Computed values

Within r2SCAN+U, HfGeMoO6 (space group P42nm) is found to have a mean atomic volume of 11 Å³/atom.
Rh₄Zn₅Ge (space group C2/m) was studied in DFT-r2SCAN, where its mean atomic volume equals 14 Å³/atom.
K₂Mg₅Pb₃ (space group I4/mmm) was studied in DFT-r2SCAN, where its mean atomic volume equals 30 Å³/atom.
Li₆PS₅At (space group Cc) was studied in DFT-r2SCAN, where its mean atomic volume equals 21 Å³/atom.
Ga2SnS4 (space group Cccm) was studied in DFT-r2SCAN, where its mean atomic volume equals 23 Å³/atom.
Within DFT-r2SCAN, ScFeBC (space group P4/nmm) is found to have a mean atomic volume of 11 Å³/atom.
W₇Mo₅ (space group Cmmm) was studied in DFT-r2SCAN, where its mean atomic volume equals 16 Å³/atom.
Sr2Au5Ga3 (space group P-4m2) was studied in DFT-r2SCAN, where its mean atomic volume equals 22 Å³/atom.
K₂GaB₅O₁₀·4H₂O (space group C222₁) was studied in DFT-r2SCAN, where its mean atomic volume equals 11 Å³/atom. In experiments on it, the volume is 11.22 Å³/atom (291 K, diffraction).
Sr₅Au₆ (space group Cmmm) was studied in DFT-r2SCAN, where its mean atomic volume equals 29 Å³/atom.
La₃Ga₅Al₆ (space group Pmmn) was studied in DFT-r2SCAN, where its mean atomic volume equals 21 Å³/atom.
Sr₂MgCu₃Ge₄ (space group P-4m2) was studied in DFT-r2SCAN, where its mean atomic volume equals 19 Å³/atom.